DFT results

## disodium oxide in P4₂/mnm
SevenNet-l3i5 (machine-learned potential) results
V/N: 17 Å^3/atom
observed: Na2O (Fm-3m): volume 14.25 Å³/atom (diffraction)